chalcopyrite AgAlTe2: calculated and measured properties

Melting point
- lab: 1000 K (chalcopyrite)
- lab: 1002 K
- calculated, DFT-r2SCAN: 992.7 K

Lattice constant c
- lab: 11.85 Å (chalcopyrite, 298 K)
- lab: 11.84 Å (chalcopyrite, 298 K)
- lab: 11.854 Å (chalcopyrite)
- lab: 11.83 Å (chalcopyrite)
- calculated, DFT-r2SCAN: 12.1 Å
- calculated, vdW-DF3-opt2: 12.12 Å
- calculated, r2SCAN-L: 12.03 Å
- calculated, DFT-HSE06: 12.1 Å
- calculated, MS2: 12.08 Å
- calculated, DFT-PBEsol: 12.12 Å
- calculated, BEEF-vdW: 12.23 Å
- calculated, HSEsol: 12 Å
- calculated, revPBE: 12.29 Å
- calculated, PBE0: 12.09 Å
- calculated, DFT (LDA): 12.03 Å
- calculated, B3LYP: 12.28 Å
- calculated, revTPSS: 12.07 Å
- calculated, DFT-PBE: 12.24 Å

Band gap
- lab: 2.27 eV (300 K, room-temperature measurement quoted from Tell et al.)
- calculated, B1WC: 2.01 eV
- calculated, RS-DDH: 1.91 eV
- calculated, DFT (LDA): 1.08 eV
- calculated, mBJ: 2.02 eV
- calculated, QSGW, on the r2SCAN+rVV10 structure: 2.71 eV
- calculated, WC: 1.07 eV
- calculated, B3LYP: 2.21 eV
- calculated, an optimally tuned hybrid with spin-orbit coupling: 2.32 eV
- calculated, rev-vdW-DF2: 1.02 eV
- calculated, DFT-PBEsol: 1.10 eV
- calculated, r2SCAN, corrected for spin-orbit coupling: 1.53 eV
- calculated, DFT-PBE: 1.04 eV
- calculated, r2SCAN0: 3.10 eV
- calculated, HSEsol: 2.09 eV

Lattice constant a
- lab: 6.309 Å (chalcopyrite, 298 K)
- lab: 6.29 Å (experiment)
- calculated, DFT (LDA): 6.206 Å
- calculated, vdW-DF3-opt2: 6.353 Å
- calculated, rVV10: 6.445 Å
- calculated, optB88-vdW: 6.405 Å
- calculated, PBE0: 6.382 Å
- calculated, r2SCAN+D3: 6.34 Å
- calculated, DFT-HSE06: 6.384 Å
- calculated, DFT-PBE: 6.409 Å
- calculated, r2SCAN0: 6.383 Å
- calculated, revTPSS: 6.353 Å
- calculated, revPBE+D3: 6.31 Å
- calculated, DFT-PBEsol: 6.284 Å
- calculated, DFT-r2SCAN: 6.375 Å
- calculated, MS2: 6.295 Å

Volume
- lab: 29.31 Å³/atom (diffraction)
- calculated, vdW-DF2: 34.14 Å³/atom
- calculated, DFT-HSE06: 30.79 Å³/atom
- calculated, LAK: 32.55 Å³/atom
- calculated, PBEsol+D3(BJ): 28.78 Å³/atom
- calculated, DFT (LDA): 28.96 Å³/atom
- calculated, RPBE: 32.69 Å³/atom
- calculated, PBE+D3(BJ): 30.56 Å³/atom
- calculated, PBE0: 30.77 Å³/atom
- calculated, PET-MAD-S 1.6+D3(BJ) (machine-learned potential): 30.12 Å³/atom
- calculated, the RPA on the volume (on r2SCAN's orbitals): 30.49 Å³/atom
- calculated, vdW-DF3-opt2: 30.57 Å³/atom
- calculated, DFT-PBEsol: 29.91 Å³/atom
- calculated, DFT-r2SCAN: 30.71 Å³/atom
- calculated, r2SCAN+rVV10: 30.23 Å³/atom